DFT results

MnGaGe in P4/nmm, Zn substituting for Mn, 1 in 8 by LDA => electronic DOS in a window of about ±0.4 eV centered on the Fermi energy 0.618 states/eV per atom, spin polarization near the Fermi level -32.96 %, M_tot per cell 9.255 Bohr magnetons, max. atomic spin moment m_s 1.719 Bohr magnetons
YMn8Fe4 intermetallic in Immm, zinc atom occupying a manganese lattice site (ZnMn) (14-fold site), 1 out of 16 by GGA-PBEsol (remark: doubtful) => lattice constant a 4.605 angstrom, unit cell dimension b 8.198 angstrom, lattice parameter c 8.160 angstrom, average distance from the impurity site to its closest neighbour 2.440 angstrom, volumetric strain based on volume per atom 1.279 %
Cs2LiCrBr6 in P-3m1, (10-10) surface, 12.9 Å film by vdW-DF2 => net magnetic moment μ 0.30 Bohr magnetons per atom
Ca4 Ge1 P1 in P4/mmm, scandium atom occupying a calcium lattice site (ScCa), 1 out of 16 by r²SCAN+SOC (remark: doubtful: it includes the strain energy of another functional's geometry) => substitution energy E_sub 0.61 eV
Sr3Ta2TiO9 in P-3m1 by r²SCAN+SOC => electronic DOS in a window of about ±0.4 eV centered on the Fermi energy 0.234 states/eV per atom
ZrW2MoN2 in P4mm by GGA-PBEsol => ΔE_f -0.25 eV/atom
ordered NbTe1.75S0.25 in P3m1 by r²SCAN+D3(BJ) => density 7.075 g/cm³, average distance from each atom to its closest neighbor 2.671 angstrom, lattice constant a 7.367 angstrom, mean bond length at the Te site for 3-fold coordination 2.821 angstrom, mean bond length at the S site for 3-fold coordination 2.445 angstrom
As1 Ga6 P4 Sb1 in Pm, neutral antimony on the gallium site (SbGa) (site 1 of 6), relative to the pure elements, supercell of 24 atoms by LDA (remark: doubtful) => E_f 2.39 eV
Mg3YPd4 intermetallic in P4/mmm, neutral missing yttrium atom (VY), 32-atom simulation cell by r²SCAN => average nearest-neighbor outward relaxation at the defect site -0.080 angstrom, largest displacement magnitude among host-lattice atoms 0.148 angstrom
tungsten ruthenium germanide (WRu3Ge4) in R3, neutral germanium on the ruthenium site (GeRu), relative to the pure elements, supercell of 32 atoms by HSE06 (remark: doubtful: it includes the strain energy of another functional's geometry) => E_f 2.28 eV
strontium cobalt ruthenium germanide (SrCoRuGe2) in I-4m2, (1 0 0) facet, d_slab = 6.2 Å by GGA-PBEsol => surface energy per unit area 1.63 J/m^2
titanium vanadium niobium oxide (TiV2NbO8) in Pm by r²SCAN => net magnetic moment μ 0.25 Bohr magnetons per atom
Mg5HfAu6 in P-1, neutral Hf-on-Mg antisite (site 1 of 3), 24-atom cell, from the pure elements by LDA (remark: doubtful: it includes the strain energy of another functional's geometry) => E_f 0.39 eV
tantalum lead sulfide (TaPbS2) in Cmcm by rev-vdW-DF2 => calculated band gap 0.00 eV; vs expt.: TaPbS2 (P63/mmc): band gap = 0 eV (a metal, no gap)
SrRhBi intermetallic in P2_1/m, (0 1 0) facet, d_slab = 9.0 Å by GGA-PBEsol => electronic DOS in a window of about ±0.2 eV centered on the Fermi energy 0.847 states/eV per atom
YSc4Pd5 in P4/mmm by r²SCAN => electronic DOS in a window of about ±0.2 eV centered on the Fermi energy 0.540 states/eV per atom
Co2PtAl3 intermetallic in P4/mmm, (1 1 0) facet, d_slab = 7.9 Å by GGA-PBEsol => surface energy per unit area 2.20 J/m^2
lithium tantalum oxide (Li2TaO3) in C2/m, (0 1 0) facet, d_slab = 4.4 Å by GGA-PBEsol => calculated E_g (direct) 2.143 eV
A15 Mo3Al in Pm-3n by r²SCAN => electronic DOS in a window of about ±0.4 eV centered on the Fermi energy 0.427 states/eV per atom
CaHfCu4Al2 in P-6m2, Mo substituting for Hf, 1 in 4 by vdW-DF3-opt1 => electronic DOS in a window of about ±0.4 eV centered on the Fermi energy 0.429 states/eV per atom
BaPtBi intermetallic in P-6m2, potassium atom occupying a barium lattice site (KBa), 1 out of 8 by GGA-PBEsol => electronic DOS in a window of about ±0.4 eV centered on the Fermi energy 0.615 states/eV per atom
Co5Ga3 in Cmmm, neutral Ga vacancy (14-fold site), 32-atom cell by GGA-PBEsol => electronic DOS in a window of about ±0.4 eV centered on the Fermi energy 1.053 states/eV per atom, spin polarization near the Fermi level -45.00 %, M_tot per cell 16.28 Bohr magnetons, max. atomic spin moment m_s 1.790 Bohr magnetons
Mg3Au2In3Ge in Cm by LDA (remark: doubtful: it includes the strain energy of another functional's geometry) => ΔE_f -0.25 eV/atom
magnesium vanadium oxide (MgV2O4) in I4_1/amd, chromium atom occupying a vanadium lattice site (Cr_{V}), 1 out of 8 by HISS => M_tot per cell 1 Bohr magnetons, max. atomic spin moment m_s 2.620 Bohr magnetons